Calculated properties

* MoP (space group P-6m2, hexagonal), biaxial ε<sub>∥</sub> = -2.4%, (0001) plane: DFT (PBEsol) volume per atom 13.7 Å³ per atom [experiment: unstrained MoP (P-6m2): volume 14.35 Å³/atom (diffraction)]
* AlBN2 (space group Pmc21), +3% uniaxial strain along [100], other dimensions held: GW (G0W0 from PBE) calculated direct gap E<sub>g</sub>,dir 5.941 eV
* YScGa<sub>4</sub>N<sub>6</sub> (space group Cm, monoclinic), biaxial ε<sub>∥</sub> = -1.2%, (001) plane: MACE-MPA-0 (machine-learned potential) volume per atom 12.8 Å³ per atom
* TiPt<sub>2</sub>NiSi<sub>4</sub> (space group Pm, monoclinic), uniaxially strained by +1% along [010]: DFT (PBE) calculated energy gap 0.00 eV
* VNb<sub>2</sub>TaSi<sub>4</sub> (space group Pmm2, orthorhombic): PET-MAD-S 1.6 (machine-learned potential) (remark: doubtful: it relaxed to a cell whose proportions differ from the given one's by over 8%) ΔH<sub>f</sub> -0.29 eV atom⁻¹
* SiC (space group P6<sub>3</sub>/mmc, hexagonal): DFT (PBEsol) electronic density of states near the Fermi level (within about 0.2 eV) 0.116 states/eV per atom
* LiYPCl (space group R3m, rhombohedral), biaxial ε<sub>∥</sub> = +2.25%, (0001) plane: PET-MAD-S 1.6+D3(BJ) (machine-learned potential) strain energy 7.278 meV per atom, average in-plane stress (tensile positive) 2.315 GPa
* BaTiSe<sub>2</sub>H<sub>2</sub> (space group Pmm2, orthorhombic): PET-OMat-S (machine-learned potential) Hill-averaged shear modulus G<sub>H</sub> 39.38 GPa, E<sub>VRH</sub> 98.22 GPa
* Ta<sub>2</sub>W<sub>2</sub>CN<sub>3</sub> (space group Imm2, orthorhombic), uniaxially strained by +2.4% along [100]: DFT (PBEsol) electronic density of states near the Fermi level (within about 0.2 eV) 0.248 states/eV per atom, strain energy 10.86 meV per atom, σ (uniaxial, tension positive) 13.90 GPa
* Zr<sub>2</sub>SiN<sub>3</sub> (space group P-3m1, trigonal): DFT (PBE) (remark: doubtful: the average over energy may be far from the value at the Fermi level itself, and can even change the other way) electronic density of states near the Fermi level (within about 0.2 eV) 0.344 states/eV per atom
* YLuO<sub>3</sub> (space group P3m1, trigonal), biaxial ε<sub>∥</sub> = +3%, (0001) plane: LAK electron effective mass m* 0.90 m₀
* MgZnHgTe<sub>3</sub> (space group Imm2, orthorhombic), biaxial ε<sub>∥</sub> = -2%, (001) plane: DFT (PBEsol) electron effective mass m* 0.07 m₀